First-principles data

GGA-PBEsol run on 2H delafossite AgAlO₂, +2% biaxial strain in the (0001) plane (remark: without LO-TO splitting) finished: highest zone-center phonon frequency = 757 cm⁻¹ [experimental value: unstrained AgAlO2 (3-layer polytype, R-3m): highest zone-centre phonon 711 cm⁻¹ (powder, Raman)]